Simulation summary

barium fluosilicate (BaSiF6) [R-3] was studied in DFT-LDA, where its volume equals 12.5 Å³/atom. When BaSiF6 (R-3m) is measured, the volume is 13.08 Å³/atom (diffraction).
Ta3Ru2CN4 [P3m1] was studied in GGA-PBEsol, where its lowest optical phonon at the zone centre (negative if imaginary) equals -165.2 cm⁻¹.
C16H22Br6F2N2Si [P-1] was studied in SevenNet-l3i5+D3(BJ) (machine-learned potential), where its formation energy equals -0.35 eV/atom.
MnCo2Al5 [I4/mmm] was studied in SOGGA, where its volume equals 12.7 Å³/atom.
cobalt(II) niobate (CoNb2O6) [C2/m] was studied in PBEsol+SOC, where its magnetic moment equals 0.33 μB/atom.
cadmoselite (cadmium(II) selenide) (-2.4% uniaxial strain along [1-100]) was studied in DD-r²SCANH, where its calculated band gap equals 1.85 eV. In the lab, unstrained CdSe (P63mc) shows a band gap of 1.8 eV (295 K).
Y5PAs4 [Immm] (+0.8% biaxial strain in the (001) plane) was studied in PET-OMat-S (machine-learned potential), where its energy relative to the unstrained cell equals 1.468 meV/atom and its mean in-plane stress, positive in tension equals 1.193 GPa.
CaMg2Ir [Cmcm] (-1% biaxial strain in the (001) plane) was studied in GGA-PBEsol, where its volume equals 21.4 Å³/atom.
Ca3ZrTi2O9 [P-3m1] was studied in HSE, where its calculated band gap equals 3.86 eV.
Hf3WSi2C6 [P3m1] was studied in BEEF-vdW, where its volume equals 13.7 Å³/atom.
Within GGA-PBEsol, Ti4VGe3 [I4/mcm] (+2.4% uniaxial strain along [110], other dimensions held) is found to have a calculated band gap of 0.00 eV.
HfTi4C4P [I4/mmm] was studied in r²SCAN, where its formation energy equals -0.84 eV/atom.
Within GGA-PBEsol, W4Mo3 [R-3m] (-1.2% biaxial strain in the (0001) plane) is found to have a calculated band gap of 0.00 eV.
TiNbSn2As2 [P4mm] (+4.5% biaxial strain in the (001) plane) was studied in HSE, where its volume equals 21.0 Å³/atom.
Ta5Mn4Ni [P4/mmm] (+2% biaxial strain in the (001) plane) was studied in r²SCAN, where its lattice constant a equals 3.112 Å, its lattice constant c equals 14.95 Å, its density equals 13.57 g/cm³, its mean distance to the nearest neighbour equals 2.653 Å, its shortest distance from Ta to its first shell of neighbours equals 2.637 Å and its longest distance from Ta to its first shell of neighbours equals 2.677 Å.
Within GGA-PBEsol, MnNi5Cu2 [I4/mmm] (at 4 GPa) is found to have a density of states within about 0.2 eV of the Fermi level of 1.141 states/eV per atom, a spin polarisation near the Fermi level of -3.42 % and a largest spin moment on one atom of 2.889 μB.
Within HSE12s, Zr2WSi2 [P4/mbm] is found to have a calculated band gap of 0.00 eV.
Within SCAN, Cr3Al4 [I4/mmm] (-0.8% biaxial strain in the (001) plane) is found to have a magnetic moment of 0.30 μB/atom.
Within TM, Bi [Pnma] is found to have a density of states within about 0.4 eV of the Fermi level of 0.488 states/eV per atom.
Cr2TaNbC4 [R-3m] (R-3m order with 20% unlike pairs) was studied in GGA-PBEsol, where its density of states within about 0.4 eV of the Fermi level equals 0.578 states/eV per atom, its spin polarisation near the Fermi level equals 26.42 %, its largest spin moment on one atom equals 1.354 μB and its energy relative to the R-3m order with 40% unlike pairs equals 6.116 meV/atom.
CaSrSTe [R3m] was studied in r²SCAN+rVV10, where its hole mass (harmonic mean over directions) equals 0.439 m_e.
Within r²SCAN+D3(BJ), 2H-NbS2 [P63/mmc] (+0.75% uniaxial strain along [1-100]) is found to have a density of states within about 0.2 eV of the Fermi level of 0.892 states/eV per atom, an energy relative to the unstrained cell of 0.499 meV/atom and a uniaxial stress, positive in tension of 1.209 GPa.
Cu2ScAlSe4 [Aem2] was studied in GGA-PBEsol, where its formation energy equals -0.73 eV/atom.
Bi4SeS2 [R-3m] was studied in rVV10, where its volume equals 30.2 Å³/atom.